DFT results

We ran DFT-HSE06 on Sr4PBiO (I4mm) and found that its calculated E_gap is 1.7 eV.
We ran DFT-PBEsol on indium gallium nitride (In2GaN3) (Imm2) and found that its lowest zone-centre optic mode frequency (negative when imaginary) is 105.0 1/cm, its direction-averaged lattice contribution to the thermal conductivity at room temperature is 67.62 W/m·K and its Tr(κL)/3 at room temperature with zero isotopic mass variance is 69.65 W/m·K.
We ran DFT-r2SCAN on lanthanum yttrium thallium sulfide (LaYTl2S4) (P2/m) (ε_biax = +0.8% in the (001) plane) and found that its energy difference ΔE with respect to the unstrained lattice is 0.972 meV atom⁻¹ and its direction-averaged in-plane stress σip (positive for tension) is 0.694 GPa.
When AuGeAs2 (C2/m) (+1% biaxial strain in the (100) plane) is calculated with DFT-PBEsol, the volume per atom is 20 Å3/atom.
We ran optB88-vdW on HgGaBr4 (P-1) (at 6 GPa) and found that its calculated minimum direct band gap is 2.027 eV.
When magnesium aluminum selenide (MgAl2Se4) (R-3m) is calculated with PET-OMat-S+D3(BJ) (machine-learned potential), the direction-averaged lattice contribution to the thermal conductivity at room temperature is 9.881 W/m·K, the phonon thermal conductivity κph in the plane normal to c at room temperature is 14.14 W/m·K, the c-axis component of the lattice thermal conductivity tensor at room temperature is 1.356 W/m·K and the Tr(κL)/3 at room temperature with zero isotopic mass variance is 10.44 W/m·K.
When magnesium zinc oxide (MgZn2O3) (P3m1) (ε_biax = +3% in the (0001) plane) is calculated with DFT-PBEsol, the lowest zone-centre optic mode frequency (negative when imaginary) is 81.85 1/cm.
When Pt3S4TeSe (Cm) is calculated with r²SCAN+rVV10 (remark: doubtful: the gap is so narrow that the bands may be inverted), the conduction-band effective mass is 0.31 mₑ.
When titanium niobium carbide (Ti5NbC3) (P31m) is calculated with DFT-r2SCAN, the electronic DOS in a window of about ±0.4 eV centered on the Fermi energy is 0.746 states/eV per atom, the Γ-point frequency of the computational cell's topmost phonon branch is 651.6 1/cm and the alloy formation enthalpy from the P-3m1 parent compounds Nb2C and Ti2C is 1.082 meV atom⁻¹.
We ran r²SCAN-L on MgScCu2Ag2 (Imm2) and found that its electronic DOS in a window of about ±0.4 eV centered on the Fermi energy is 0.522 states/eV per atom and its alloy formation enthalpy from the F-43m parent compounds MgScCu4 and MgScAg4 is 42.52 meV atom⁻¹.
When CuNb2O6 (P-1) is calculated with MACE-MPA-0 (machine-learned potential) (remark: not the ground state), the modulus of rigidity (Hill average) is 45.40 GPa, the VRH Young's modulus is 117.2 GPa, the Γ-point frequency of the computational cell's topmost phonon branch is 813.6 1/cm, the Poisson's ratio from the Hill-averaged bulk and shear moduli is 0.291, the isotropic aggregate VP is 5.613 km/s and the polycrystalline shear wave velocity is 3.049 km/s.
When Sc2AsTe (R-3m) is calculated with optB88-vdW, the electronic DOS in a window of about ±0.2 eV centered on the Fermi energy is 0.499 states/eV per atom and the average vF is 4.351 10⁵ m/s.
We ran r²SCAN+D3(BJ) on Ba4Cl3FAt4 (I-42m) and found that its lowest zone-centre optic mode frequency (negative when imaginary) is 24.10 1/cm.
We ran DFT (LDA) on Mn2NiAl3 (P4/mmm) (remark: doubtful: it includes the strain energy of another functional's geometry) and found that its E_f is -0.4 eV atom⁻¹.
We ran r²SCAN+D3(BJ)-ATM on lanthanum lutetium oxide (LaLuO3) (Pnma) and found that its E_f is -3.8 eV atom⁻¹.
When ZnK2SiS4 (I-4) is calculated with DD-r²SCANH, the calculated minimum direct band gap is 5.422 eV.
When La2SrS2H4 (I4/mmm) (in the SrAc2S2H4 lattice) is calculated with DFT-HSE06, the calculated minimum direct band gap is 2.698 eV.
We ran GAM on Zr2TiRh intermetallic (P4/mmm) and found that its calculated E_gap is 0.0 eV.
We ran MACE-MPA-0 (machine-learned potential) on Ca6Se3TeS2 (C2/m) and found that its polycrystalline shear wave velocity is 3.022 km/s and its Debye temperature (elastic) is 334.1 K.
When Ga4ZnAs4S (R3m) is calculated with DFT-PBEsol, the mh* (harmonic average over directions) is 0.105 mₑ.
When A15 Cr3Si (ε_biax = -3% in the (111) plane) is calculated with DFT-HSE06, the calculated E_gap is 0.0 eV. In the lab, unstrained Cr3Si (A15, Pm-3n) shows a band gap of 0 eV (metallic, no gap).
When ordered Cs0.25K0.75Cl (Cmmm) (ε_biax = +4.5% in the (010) plane) is calculated with DFT-PBEsol (remark: without LO-TO splitting), the highest phonon wavenumber at q = 0 (without LO–TO splitting) is 165 1/cm.
We ran DFT-PBEsol on tin hafnium oxide (SnHfO3) (R3m) (ε_biax = -1.5% in the (0001) plane) and found that its energy difference ΔE with respect to the unstrained lattice is 5.995 meV atom⁻¹ and its direction-averaged in-plane stress σip (positive for tension) is -4.420 GPa.
We ran DFT-PBEsol on Sc2MoN4 (Fddd) and found that its conduction-band effective mass is 0.35 mₑ.
When ZnSiN2 (R-3m) is calculated with GLLB-SC, the calculated E_gap is 4.0 eV.
When dehydroxylated pyrophyllite (Al2Si4O11) ([010] axis strained uniaxially by -0.75%) is calculated with DD-r²SCANH, the calculated E_gap is 8.8 eV.
We ran LAK on Y3AuAg2 (P-3m1) and found that its electronic DOS in a window of about ±0.2 eV centered on the Fermi energy is 0.631 states/eV per atom.
We ran DFT-PBEsol on yttrium aluminum tungsten oxide (YAlWO6) (P312) (remark: without LO-TO splitting) and found that its highest phonon wavenumber at q = 0 (without LO–TO splitting) is 810 1/cm.
We ran DFT-r2SCAN on strontium ruthenium zinc hydride (SrRuZnH6) (R3m) and found that its mh* (harmonic average over directions) is 6.715 mₑ.
We ran DFT-r2SCAN on Cs2PoBrCl5 (I4mm) (+3% equibiaxial strain in (100), other strain components zero) (remark: without LO-TO splitting) and found that its highest phonon wavenumber at q = 0 (without LO–TO splitting) is 272 1/cm.
When yttrium tantalum oxide (YTaO4) (Cmc2_1) is calculated with DFT-r2SCAN, the E_f is -3.5 eV atom⁻¹. In experiments on YTaO4 (M' monoclinic, P2/c), the formation enthalpy is -2067 kJ/mol (powder, 298 K, oxide melt solution calorimetry with literature oxide enthalpies).
We ran DFT (LDA) on strontium platinum oxide (SrPtO3) (Cmcm) and found that its polycrystalline shear wave velocity is 2.903 km/s and its Debye temperature (elastic) is 423.2 K.